* orthorhombic Tl3SmLi4 (space group Ima2, orthorhombic): r2SCAN volume per atom 21 Å3/atom
* BaCrSe2 (space group Pnma): PBE theoretical energy gap 0.9 eV
* rhombohedral Fe2BiLaO6 (space group R3, rhombohedral): r²SCAN+rVV10 density 7.63 g/cm3, decomposition energy (negative if stable) 10 meV/atom, atomization energy per atom 5.56 eV/atom
* hexagonal Rb3Te2S (space group P-62m, hexagonal): r²SCAN+rVV10 ΔH_f -1.0 eV/atom
* lacunar spinel Mo4GaS8 (space group F-43m, cubic): r2SCAN theoretical min. direct gap 0.43 eV
* monoclinic palladous chloride (PdCl2) (space group C2/m, monoclinic): r²SCAN+rVV10 ΔH_f -0.7 eV/atom; vs measured: PdCl2 (phase not stated): formation enthalpy -198.7 kJ/mol (298 K)
* SiI2ClF5 (space group P1): r²SCAN+D4 theoretical energy gap 1.7 eV
* orthorhombic Sn3Pb2NbCs2 (space group Cmcm, orthorhombic): PBEsol, Reuss's bound at 300 K bulk modulus in the Reuss approximation at 300 K calculated with the PBEsol functional 9.0 GPa
* monoclinic Al2AgNaS4 (space group Pc, monoclinic): HSEsol volume per atom 22 Å3/atom
* Li2PdF6 (space group P-31m): r²SCAN+rVV10 total magnetic moment per atom 0.0 Bohr magnetons per atom
* NaCl-type thorium nitride: r2SCAN volume per atom 17 Å3/atom; vs measured: volume 17.01 Å³/atom (diffraction)
* Na3Ni2(SO4)2F3 (space group Fmm2), element: Na: r2SCAN energy above the convex hull with all sodium removed 170 meV/atom